Within PBE, the neutral sulfur vacancy (next to 4 Cd) in ordered Mg$_{0.25}$Cd$_{0.75}$S (space group Amm2, #38) (32-atom cell) is found to have a calculated largest spacing between adjacent energy levels near the Fermi level of 1.442 eV and a calculated gap between the highest occupied and lowest unoccupied levels of 1.442 eV.
Within MACE-MPA-0 (machine-learned potential), ordered AlP$_{0.125}$As$_{0.875}$ (space group Cm, #8) is found to have an arithmetic mean of the Voigt and Reuss shear moduli of 36.20 GPa, an E$_{VRH}$ of 95.29 GPa, a highest Γ-point phonon frequency of the simulation cell of 396.6 cm⁻¹, a Poisson's ratio (Hill) of 0.316, a theoretical Vickers hardness (H$_{v}$, empirical model) of 5.466 GPa and a longitudinal wave velocity of the polycrystalline aggregate of 6.224 km s⁻¹.
Ti$_{4}$N$_{4}$Cl$_{3}$Br (space group Fmm2, #42) was studied in PBE+D3(BJ), where its V/N equals 17.0 Å³/atom.
Within MACE-MPA-0 (machine-learned potential), the Ti$_{2}$CN (11$\bar{2}$0) surface (space group R$\bar{3}$m, #166) (8.9 Å film) is found to have a surface energy of 3.14 J/m^2.
MnVO4 (space group Cmmm) was studied in PBEsol, where its unit-cell edge length a equals 6.284 Å, its b equals 6.350 Å, its c-axis lattice parameter equals 2.803 Å, its density ρ equals 5.043 g/cm^3, its average nearest-neighbor distance equals 1.881 Å and its smallest interatomic separation equals 1.875 Å.
Within GFN1-xTB (tight binding), Al substituting for Si in Ge3Si (space group R-3m) (1 in 8) is found to have a calculated gap between the highest occupied and lowest unoccupied levels of 0.000 eV.
CaZnF4 (space group I41/a) was studied in PBE, where its enthalpy of formation equals -3.11 eV per atom.
Within PET-OMAD-S (machine-learned potential), GaAl$_{2}$NAs$_{2}$ (space group Imm2, #44) is found to have a compression modulus of 86 GPa.
Within PBE, the (11$\bar{2}$0) face of sodium copper chloride (NaCuCl$_{2}$) (space group P3m1, #156) (4.1 Å film) is found to have a surface energy of 0.06 J/m^2.
Within PBE, a (11-20) film of Na2HCl (about 7 Å thick ({110} on the underlying cubic axes), with Br for the outermost Cl) is found to have a conduction band minimum below the vacuum level of 1.72 eV.
Within PBE, the zinc blende InP (110) surface (4.2 Å film) is found to have a conduction band minimum below the vacuum level of 3.58 eV. Experimentally, it has an electron affinity of 4.4 eV ((110) face, derived from the photoelectric threshold).
the ilmenite-type LiTaO$_{3}$ (11$\bar{2}$0) surface (space group R$\bar{3}$, #148) (10.5 Å film) was studied in AM05, where its conduction band minimum below the vacuum level equals 2.82 eV.